Calculated properties

[r²SCAN] Ni3SiZn2 in P4/mmm, No. 123: volume = 11 Å³/atom
[r2SCAN+rVV10] Al2As3In2LiTe2 in I-4m2, No. 119: net moment = 0.0 μB/atom
[r²SCAN] C5Hf5N5Sc2Zr3 in P2/c, No. 13: density = 9.46 g/cm³, energy above competing phases = 16 meV/atom, cohesive energy = 7.56 eV/atom, states at Fermi level = 0.17 per eV per atom
[r2SCAN+U] titanium dioxide in I4/mmm, No. 139: bulk modulus = 198 GPa; vs experiment: TiO2 (P42/mnm): bulk modulus = 213 GPa (Hill average of measured elastic constants)
[r²SCAN] As2C2Zr3 in R-3m, No. 166: volume = 16 Å³/atom
[r²SCAN] Ni17Ru3Y4 in P-62m, No. 189: energy of formation = -0.2 eV/atom
[r²SCAN] Pd4Pt2Si2Sn in Pm, No. 6: net moment = 0.0 μB/atom
[HSE] La3O7Pa in Cmcm, No. 63: net moment = 0.0 μB/atom
[r²SCAN] Zr14N15 in P-3m1: density = 7.00 g/cm³, energy above competing phases = 51 meV/atom, cohesive energy = 7.09 eV/atom, states at Fermi level = 0.27 per eV per atom
[r²SCAN] AsAuSr2 in I41/amd, No. 141, non-spin-polarized: volume = 32 Å³/atom
[HSEsol] Ca6N2Te3 in R-3c, No. 167: calculated least direct gap = 2.82 eV, calculated band gap with spin-orbit coupling = 2.73 eV, density = 4.06 g/cm³, energy above competing phases = -77 meV/atom
[r²SCAN] KSe8Ti5 in C2/m, No. 12: volume = 22 Å³/atom
[r2SCAN+rVV10] stannite Cu2HgGeTe4 in I-42m: bulk modulus = 55 GPa
[GGA-PBEsol] Hf3TaWSi3N in P-31m: energy of formation = -1.0 eV/atom
[r²SCAN] Ca4Nb2O9 in P21/c, No. 14: shear modulus = 73 GPa, Young's modulus = 186 GPa
[the study of a defect in DD-RSH-CAM (with r2SCAN's lattice and size correction)] zircon-type hafnium silicate, H interstitial: defect's donor level by DD-RSH-CAM, below the conduction-band bottom = 3.03 eV, defect's acceptor level by DD-RSH-CAM, above the valence-band top = 5.89 eV, defect's deepest level by DD-RSH-CAM, from the nearer band edge = 3.03 eV, formation energy of interstitial H⁺ at the valence-band top, from H2 gas, by DD-RSH-CAM = -3.15 eV
[r²SCAN] CaCdHf2O6 in P21/m: net moment = 0.0 μB/atom
[r²SCAN] ScHf2Ge4VSe12 in Pm, (001) surface: adsorption energy of whole H2O in r2SCAN = -0.25 eV
[r²SCAN] Ir2Ni15OsZn2 in R-3m, No. 166: energy of formation = 0.0 eV/atom
[RPBE] Mg2NiZn3 in R-3m, No. 166: adsorption energy of H by RPBE = -0.11 eV
[HSE] MgNi2Sb2Ti in I-42d, No. 122: net moment = 0.0 μB/atom
[a search for surface states (r2SCAN)] strontium hydrogen phosphate in P-1, No. 2: calculated reach of empty surface states into the gap = 0.06 eV, calculated reach of filled surface states into the gap = 0.11 eV, calculated part of the gap that surface states fill = 0.16 eV
[r²SCAN] tetragonal lead titanate(001) surface (remark: may be polar): surface energy = 2.2 J/m2
[r²SCAN] Cu7HfTa7TcN16 in C2/m: calculated band gap = 0.6 eV
[r2SCAN+U] O8Sc2V3 in P-1, No. 2: calculated band gap = 1.1 eV
[HSE] BeSi3As2 in I-4m2: calculated least direct gap = 1.12 eV, calculated band gap with spin-orbit coupling = 1.05 eV
[r2SCAN+rVV10] warwickite-type BMgO4Sc(210) surface: ionization energy = 6.5 eV
[r²SCAN] MnPSc in Cmcm, No. 63: energy of the cheapest swap of two unlike atoms = 1.83 eV
[r²SCAN] SrO3 in Aea2: bulk modulus = 65 GPa
[r²SCAN] palladseite (Pd17Se15): density = 8.13 g/cm³, energy above competing phases = -5 meV/atom, cohesive energy = 3.74 eV/atom, states at Fermi level = 0.43 per eV per atom; vs experiment: density = 8.3 g/cm³ (palladseite, synthetic)
[r2SCAN+rVV10] In2N in P-3m1, No. 164: net moment = 0.0 μB/atom
[r2SCAN+rVV10] BaSnTe2 in R-3m, No. 166: bulk modulus = 38 GPa